| Formula | Space group | Method | Remark | Result | lab value |
|---|---|---|---|---|---|
| L21 MnCo2Si | - | DFT-r2SCAN | - | formation energy per atom -0.5 eV atom⁻¹ | formation enthalpy = -169 kJ/mol (at 298 K, by direct synthesis calorimetry) |
| orthorhombic perovskite strontium hafnate | Pnma, orthorhombic | DFT-r2SCAN | - | magnetic moment 0.0 Bohr magnetons per atom | - |
| Mn2YLaSi2 | P4mm, tetragonal | DFT-r2SCAN | - | calculated density 5.25 g/cc; cohesive energy 4.60 eV atom⁻¹; DOS(EF) 0.534 per eV per atom | - |
| AlBa2F7 | P4_2/m, tetragonal | DFT-PBE | - | computed bandgap 6.6 eV | - |
| MnCl (manganese monochloride) | Cmcm, orthorhombic | r2SCAN+U+rVV10 | - | computed bandgap 1.7 eV | - |
| perovskite potassium cobalt fluoride | - | DFT-r2SCAN | - | magnetic moment 0.0 Bohr magnetons per atom | - |
| 9R-CoCsF3 | - | DFT-r2SCAN | - | formation energy per atom -2.6 eV atom⁻¹ | - |
| MnCaSi | P4/nmm, tetragonal | DFT-r2SCAN | - | cell volume per atom 21 Å³/atom | volume = 20.82 Å³/atom (diffraction) |
| LaMnSbO | P4/nmm | DFT-PBE | - | formation energy per atom -1.7 eV atom⁻¹ | - |
| Fe2RaAs2 | I4/mmm, tetragonal | DFT-r2SCAN | - | formation energy per atom -0.6 eV atom⁻¹ | - |
| BeCo5MnSi | P4/mmm, tetragonal | DFT-r2SCAN | - | highest magnetic moment on any atom 3.10 μ_B; μ_0M_s 1.38 T; absolute value of the spin polarization at EF 69 %; energy gain of the FM state over the most stable alternative spin configuration 111 meV per magnetic atom | - |
| ZnNiMn | P4mm, tetragonal | DFT-r2SCAN | - | formation energy per atom -0.2 eV atom⁻¹ | - |
| CrFeLaO6 | P312, trigonal | DFT-r2SCAN | - | magnetic moment 0.1 Bohr magnetons per atom | - |
| Cr2MnCl6 | P4_2/mmc, tetragonal | r2SCAN+U | - | computed bandgap 1.0 eV | - |
| scheelite-type strontium tungstate | - | DFT-r2SCAN | - | cell volume per atom 15 Å³/atom | - |
| Mn2K3Cl7 | I4/mmm, tetragonal | r2SCAN+U | - | formation energy per atom -2.0 eV atom⁻¹ | - |
| BaSrB2O5 | I4/mcm | DFT-r2SCAN | - | formation energy per atom -2.9 eV atom⁻¹ | - |
| Li2CsCl3 | Immm, orthorhombic | DFT-r2SCAN | the crystal is unstable | oxidation potential vs. Li metal 3.90 V | - |
| Pr2CBr | P63/mmc | DFT-PBEsol | - | work of adhesion to Mg(0001) (PBEsol) 1.22 J/m^2 | - |
| MoAlK6O4F7 | P3m1, trigonal | DFT-r2SCAN | - | magnetic moment 0.0 Bohr magnetons per atom | - |
| MnCuCl4 | I-4m2, tetragonal | r2SCAN+U | - | calculated density 3.23 g/cc; DOS(EF) 0.179 per eV per atom | - |
| Li2BaCl4 | I422 | DFT-r2SCAN | - | calculated density 2.77 g/cc; decomposition energy (negative if stable) 52 meV/atom; cohesive energy 3.88 eV atom⁻¹ | - |
| MgLi2F4 | Imma, orthorhombic | DFT-r2SCAN | - | magnetic moment 0.0 Bohr magnetons per atom | - |
| full-Heusler AlMnCo2 | - | DFT-PBE | - | computed bandgap 0.0 eV | - |